Computed values

Crystal	Space group	Case	Functional	Remark	Result	observed
GeVCSn	R3m	-	DFT-LDA	-	cell volume per atom 16.8 Å3/atom	-
Hf2CS MAX phase	-	-	DFT (PBEsol)	-	density of states within about 0.2 eV of the Fermi energy 0.154 states/eV per atom	-
GeC3O8	No. 5	-	HSE06 hybrid DFT	-	theoretical E_gap 6.31 eV	-
C11b Ni2Ta	-	-	PET-OMAD-S (machine-learned potential)	-	cell volume per atom 12.8 Å3/atom	volume 13.23 Å³/atom (diffraction)
KNbO3	Pm-3m	on the lattice of RbNbO3	GW (G₀W₀@PBE)	-	theoretical lowest direct bandgap 2.866 eV	-
In2NiTa	No. 139	-	r2SCAN meta-GGA	-	density of states within about 0.2 eV of the Fermi energy 1.225 states/eV per atom; Fermi velocity averaged over the Fermi surface 2.177 10⁵ m/s	-
HfZrSr2O6	No. 123	at 16 GPa	DFT (PBEsol)	doubtful	harmonic average of the effective mass of holes over crystal directions 1.151 m_e	-
Au2GeCO	Amm2	-	DFT (PBEsol)	-	theoretical E_gap 0.00 eV	-
Cu2NBr	No. 5	on the lattice of Cu2NCl	DFT-LDA	-	mean distance to the closest neighbouring atom 1.986 Å; average distance from the Br site to its 4 nearest neighbors 2.431 Å	-
Mo4W2TaTi	No. 166	-	EAM (force field)	-	c44 104.5 GPa	-
tetradymite-type Sb2SeTe2	-	-	r2SCAN+D3(BJ)	-	cell volume per atom 30.7 Å3/atom	volume 30.32 Å³/atom (302 K, diffraction)
ZrGeO4	No. 115	-	DFT-LDA	-	ΔEf -2.68 eV atom⁻¹	-